First-principles data

Compound & Space group & System & Method & Remark & Result & measured \\
\hline
ordered Hg$_{0.5}$Zn$_{0.5}$Se & P6$_3$mc & - & DFT-LDA & - & C$_{44}$ 18.70 GPa; ν$_{VRH}$ 0.352; longitudinal acoustic velocity (polycrystalline average) 3.546 km/s; isotropic aggregate V$_S$ 1.696 km/s; θ$_D$^el 194.6 K & - \\
Fe₂InU & Fm3̄m & - & r²SCAN & doubtful & mean atomic volume 17.6 Å3/atom & - \\
C6H8Te4 & P1 & at 4 GPa & rVV10 & - & hole effective mass (harmonic mean over directions) 0.771 m_0 & - \\
CrB-type niobium monoboride & Cmcm & +2% uniaxial strain along [100], other dimensions held & GGA-PBEsol & - & electronic DOS in a window of about ±0.2 eV centered on the Fermi energy 0.242 states/eV per atom; average electron speed at the Fermi level 5.785 10⁵ m/s; strain-induced change in total energy 6.649 meV per atom; longitudinal stress in uniaxial tension (+) or compression (−) 9.463 GPa & - \\
W$_3$ReO$_{12}$ & Cm & - & DFT-LDA & doubtful & mean atomic volume 13.4 Å3/atom & - \\
BaBi$_2$Al$_2$O$_7$ & R32 & - & ωB97X & - & calculated minimum vertical band gap 9.425 eV & - \\
27H-silicon carbide & - & -0.5% uniaxial strain along [11-20] & HSE & - & mean transverse normal strain 0.073 % & - \\
MgHg$_7$S$_5$Se$_3$ & P3m1 & - & r²SCAN & - & mean atomic volume 27.0 Å3/atom & - \\
tritin tetroxide & P2$_1$/c & - & r2SCAN+rVV10 & - & calculated energy band gap 2.04 eV & Sn3O4 (P21/c): band gap = 2.61 eV (nanostructure, diffuse reflectance) \\
YPd2Tl3 & P6/mmm & - & DFT-LDA & doubtful: it includes the strain energy of another functional's geometry & formation enthalpy -0.18 eV atom⁻¹ & - \\
chalcopyrite MgSiAs2 & I-42d & -3% biaxial strain in the (100) plane & r²SCAN & - & onset energy of strong light absorption (abs. coeff. 10/μm) 2.633 eV; optical reflectance for 589 nm light 30.75 %; optical constant n at 589 nm 3.490; absorption index k at 589 nm 0.008; optical constant n at 193 nm 1.644; absorption index k at 193 nm 2.482 & - \\
Nb$_2$Mo$_5$ & I4/mmm & - & r2SCAN+SOC & - & mean atomic volume 16.2 Å3/atom & - \\
tetracyanoethylene & P2$_1$/c & - & rev-vdW-DF2 & doubtful & hole effective mass (harmonic mean over directions) 2.029 m_0 & - \\
Ti$_3$Ir$_2$Cu & P$\bar{3}$m1 & - & r2SCAN+rVV10 & doubtful: it includes the strain energy of another functional's geometry & formation enthalpy -0.72 eV atom⁻¹ & - \\
BePbPSb & Cc & - & PET-MAD-S 1.6 (machine-learned potential) & - & bulk elastic modulus 56 GPa & - \\
C$_{10}$H$_4$Bi$_2$S$_2$ & P2$_1$/c & - & r2SCAN+D3(BJ) & - & mean atomic volume 14.2 Å3/atom & - \\
C$_2$N$_2$Te$_2$ & P2$_1$2$_1$2$_1$ & at 2 GPa & rev-vdW-DF2 & - & average electron effective mass 1.36 m_0 & - \\
VW & Cmmm & - & HSE & - & formation enthalpy -0.08 eV atom⁻¹ & - \\
Cs$_5$AuO$_2$Se & P4/mmm & - & DFT-LDA & - & average electron effective mass 0.90 m_0 & - \\
Sn$_2$TeSe$_6$ & C2/m & - & rev-vdW-DF2 & - & formation enthalpy -0.23 eV atom⁻¹ & - \\
TiNb$_{11}$ & Cmmm & -3% uniaxial strain along [100], other dimensions held & r²SCAN & - & nearest-neighbor distance averaged over all atoms 2.798 Å; d$_{max}$ from Nb to its first coordination shell 2.887 Å & - \\
ordered Cd$_{0.75}$Zn$_{0.25}$S & R$\bar{3}$m & at 12 GPa & SCAN+rVV10 & - & onset energy of strong light absorption (abs. coeff. 10/μm) 3.328 eV; optical reflectance for 589 nm light 26.11 %; optical constant n at 589 nm 3.090; absorption index k at 589 nm 0.010; optical constant n at 193 nm 1.728; absorption index k at 193 nm 2.422 & - \\
AuRh$_7$ & Fm$\bar{3}$m & - & GFN1-xTB (tight binding) & - & Voigt–Reuss–Hill shear modulus 52.49 GPa; Hill-averaged Young's modulus 143.6 GPa; C$_{11}$ 259.9 GPa; C$_{12}$ 142.2 GPa; C$_{44}$ 48.64 GPa; ν$_{VRH}$ 0.368 & - \\
half-Heusler ErNiSb & F$\bar{4}$3m & - & r²SCAN & - & formation enthalpy -1.00 eV atom⁻¹ & - \\
Au$_6$Sn$_5$ & C2/c & - & SG4 & doubtful: it includes the strain energy of another functional's geometry & formation enthalpy -0.16 eV atom⁻¹ & - \\
nickeline (nickel arsenide) & P6$_3$/mmc & - & GGA-PBEsol & - & mean atomic volume 13.9 Å3/atom & volume = 14.07 Å³/atom (diffraction) \\
Fe3Ge & Pm-3m & -1% uniaxial strain along [001] & r²SCAN & - & electronic DOS in a window of about ±0.2 eV centered on the Fermi energy 0.393 states/eV per atom; average electron speed at the Fermi level 5.314 10⁵ m/s; spin polarization near the Fermi level 8.58 %; largest single-site spin moment (m$_{max}$) 2.729 μ_B & unstrained Fe3Ge (Pm-3m): ordered moment = 2.2 μB (for Fe, magnetization and Mossbauer spectroscopy) \\
BaNi$_2$Ga & P6$_3$/mmc & - & TM & - & electronic DOS in a window of about ±0.2 eV centered on the Fermi energy 0.604 states/eV per atom & - \\
Hf$_2$TeSe$_6$ & P$\bar{3}$1m & - & BEEF-vdW & - & mean atomic volume 29.0 Å3/atom & - \\
ZrWS$_3$Se & Pm & - & rev-vdW-DF2 & - & formation enthalpy -1.03 eV atom⁻¹ & - \\
strontium hafnate & Cmcm & - & HSE & - & calculated minimum vertical band gap 4.936 eV & SrHfO3 (Pnma): band gap = 6.1 eV (film, spectroscopic ellipsometry) \\
CoAg$_2$Cu$_3$Sn$_6$ & P3m1 & - & MACE-MPA-0 (machine-learned potential) & - & minimum optical phonon frequency ω$_{min}$ at the Γ point (imaginary modes negative) 37.56 1/cm & - \\